Calculated properties

According to PBEsol, V2Mn2C3 (space group C2/m) has a net spin moment of 0.21 μB/atom.
According to HSE06, Rb2MnBr4 (rubidium manganese bromide) (space group Fmmm) ([001] axis strained uniaxially by +1%) has a net spin moment of 0.00 μB/atom.
According to r2SCAN, Mn4N (manganese nitride) (space group Pm-3m) ([111] axis strained uniaxially by +0.8%) has a net spin moment of 2.81 μB/atom. When unstrained Mn4N (Pm-3m) is measured, the saturation moment per atom is 0.192 μB (0 K).
According to HSE06+D3(BJ), SrVI4 (strontium vanadium iodide) (space group P2/m) has a net spin moment of 0.50 μB/atom.
At the r2SCAN level, Hf2Fe6B (hafnium iron boride) (space group Fm-3m) shows a net spin moment of 0.99 μB/atom.
According to r2SCAN+rVV10, C6H6Cl6FeO9Ru2 (space group P-1) has a net spin moment of 0.13 μB/atom.
According to PBEsol, the Fe-Al compound Fe7Al (space group I4/mmm) ((001) plane strained biaxially by +1.2%) has a net spin moment of 1.79 μB/atom.
At the PBEsol+SOC level, Co2FeSi (space group Fm-3m) (-1.5% uniaxial strain along [111]) shows a net spin moment of 1.29 μB/atom. Experiment gives unstrained Co2FeSi (Heusler L2_1, Fm-3m) a saturation moment per atom of 1.5 μB (low temperature magnetometry).